Computed values

HSE gives K2SrSnTe4 in I-42m a computed E_g of 1.63 eV.
r²SCAN gives NbHfN2 in P4/mmm a bulk elastic modulus of 300 GPa.
r2SCANh gives Cu12OsO16P3 in Cm a density of 5.81 g/cc and an E_hull (compound itself excluded from the hull) of 157 meV/atom.
r2SCAN+rVV10 predicts that the neutral V(Te) defect in In2AgAsTe2 in I-4m2 (tellurium-rich environment) has a defect formation enthalpy ΔH_f of 2.05 eV.
r²SCAN predicts that YPd3S4 in Pm-3n has a V/N of 18.6 Å³ per atom.
HSE06, as a correction to r2SCAN+rVV10 gives a (100) slab of InKTe2 in I4/mcm (atoms: as cut) a HSE06 ionization potential of 5.68 eV and a HSE06 electron affinity of 3.96 eV.
r2SCAN+rVV10 gives InGe2Bi in I-42d an E_form of 0.17 eV atom⁻¹.
r2SCAN+rVV10 predicts that a (100) slab of Ca4Sb2Te in I-42d (remark: may be polar) has a γ_surf of 0.94 J/m^2.
r²SCAN predicts that Rh6HoSb4 in P-6m2 has a V/N of 18.0 Å³ per atom.
a symmetry test for polarity (on r2SCAN's structure) predicts that Mg2BiO4 in Fd-3m has an intrinsic coercive field of 0 MV/cm.
GW (G₀W₀@r2SCAN) predicts that xenotime-type scandium phosphate (start: r²SCAN) has a computed E_g of 8.02 eV. When ScPO4 (I41/amd) is measured, the optical gap is 7.5 eV (powder, exciton peak in VUV luminescence excitation spectrum).
r²SCAN gives ZnCd2Hg2Te5 in I-4m2 a shear modulus of 15 GPa and a Young's modulus of 41 GPa.
r²SCAN gives Fe8Co2Ge in P-1 an E_form of -0.10 eV atom⁻¹.
HSE gives tapiolite-(Mn) (manganese tantalate) a computed E_g of 3.27 eV.
r²SCAN gives Au2TlBi2 in C2/m a total magnetic moment per atom of 0.00 Bohr magnetons per atom.
r²SCAN predicts that CdMg2Se3 in Cmc21 has an E_form of -1.24 eV atom⁻¹.